Computed values

formula	symmetry	functional	bulk modulus [GPa]	experimental value
cubic GaV₄S₈	-	r2SCAN+D4	85	bulk modulus 116.3 GPa (single crystal, 295 K, single-crystal synchrotron X-ray diffraction in a diamond anvil cell)
cadmoselite (cadmium selenide)	-	r2SCANh	53	bulk modulus 55 GPa
B2 nitinol	Pm-3m	r2SCANh	157	bulk modulus 140 GPa (B2)
o-Fe₇C₃	Pnma	r2SCAN+rVV10	256	Fe7C3 (phase not stated): bulk modulus 201 GPa (ferromagnetic, K' fixed at 4, powder X-ray diffraction)